r²SCAN0 run on paraguanajuatite (Bi2Se3) finished: Debye temperature = 153 K; vs experiment: Debye temperature = 180 K
LAK run on Si3U (No. 221) (remark: in its own antiferromagnetic order) finished: net magnetization = 0.00 μB per atom
LDA run on cubic GaP finished: highest phonon frequency as q → 0 including the nonanalytic term = 395 1/cm, long-wavelength LO phonon frequency ωLO = 395 1/cm; vs experiment: zone-centre LO phonon = 403 cm⁻¹ (approximate, 430 nm particles with bulk-like spectrum, Raman scattering)
AM05 run on α-C2SiTi3 finished: average volume per atom = 11.7 Å3/atom; vs experiment: volume = 11.89 Å³/atom (diffraction)
revTPSS run on sulvanite Cu3S4V finished: formation energy from the elements = -0.51 eV atom⁻¹
PBE run on terbium iron garnet (Fe5O12Tb3) finished: formation energy from the elements = -2.17 eV atom⁻¹
revTPSS run on Ag2MoI4O14 (C2/c) finished: calculated bandgap = 1.90 eV
HSE06 run on hexagonal close-packed Tc finished: lattice parameter a = 2.719 Å, c-axis length = 4.347 Å; vs experiment: a = 2.74, c = 4.39 Å (hcp, 293 K)
revPBE run on cubic spinel Ga2O4Zn finished: high-frequency dielectric constant = 4.31; vs experiment: electronic permittivity = 3.78 (single crystal, infrared ellipsometry)
r²SCAN+rVV10 run on B3KO9Zn4 (No. 13) finished: formation energy from the elements = -2.15 eV atom⁻¹
BEEF-vdW run on rutile-type O2Ru finished: formation energy from the elements = -0.99 eV atom⁻¹; vs experiment: formation enthalpy = -72 kcal/mol (298 K)
r²SCANh run on Ba3Gd2P4S16 (Pbcn) (remark: in its own antiferromagnetic order) finished: net magnetization = 0.00 μB per atom